According to AM05, ZB InAs (+3% biaxial strain in the (110) plane, other dimensions held) (remark: without LO-TO splitting) has a highest Γ-point phonon frequency of 200 1/cm. When unstrained InAs (zincblende, F-43m) is measured, the highest zone-centre phonon is 217.4 cm⁻¹ (300 K, polarized micro-Raman). At the DFT (PBEsol) level, double perovskite Ba2ZnWO6 (+2.4% uniaxial strain along [110]) (remark: without LO-TO splitting) shows a highest Γ-point phonon frequency of 804 1/cm. Measurements on unstrained Ba2ZnWO6 (Fm-3m) find a highest zone-centre phonon of 822 cm⁻¹ (powder, Raman). At the PET-OMAD-S (machine-learned potential) level, monoclinic SnSi6C3 (space group Cm) (remark: without LO-TO splitting) shows a highest Γ-point phonon frequency of 914 1/cm. According to DFT (PBEsol), a sheet of WSe2 (+0.5% biaxial strain in its plane) (remark: without LO-TO splitting) has a highest Γ-point phonon frequency of 308 1/cm. At the PET-MAD-S 1.6 (machine-learned potential) level, RbAgI2 (space group P-3m1) (at 4 GPa) (remark: without LO-TO splitting) shows a highest Γ-point phonon frequency of 133 1/cm. At the r2SCAN meta-GGA level, tetragonal CaTiO3 (space group P4mm) (remark: without LO-TO splitting) shows a highest Γ-point phonon frequency of 663 1/cm. According to BLYP, a sheet of WAsBr (remark: without LO-TO splitting) has a highest Γ-point phonon frequency of 248 1/cm. According to SevenNet-0 (machine-learned potential), monoclinic ordered PtNi3Ge0.5Si3.5 (space group Pm) (remark: without LO-TO splitting) has a highest Γ-point phonon frequency of 380 1/cm. At the PET-OMAD-S (machine-learned potential) level, gamma TiAl (at 3 GPa) (remark: without LO-TO splitting) shows a highest Γ-point phonon frequency of 322 1/cm. According to DFT (PBEsol), cubic BaHg3 (space group Pm-3m) (remark: without LO-TO splitting) has a highest Γ-point phonon frequency of 91 1/cm. At the MACE-MPA-0 (machine-learned potential) level, rhombohedral Pb3Cd2S4Se (space group R3m) (remark: without LO-TO splitting) shows a highest Γ-point phonon frequency of 254 1/cm. According to DFT (PBEsol), zinc blende AlSb (+1.5% biaxial strain in the (111) plane) (remark: without LO-TO splitting) has a highest Γ-point phonon frequency of 308 1/cm. Experimentally, unstrained AlSb (F-43m) has a highest zone-centre phonon of 319 cm⁻¹ (infrared reststrahlen reflectivity).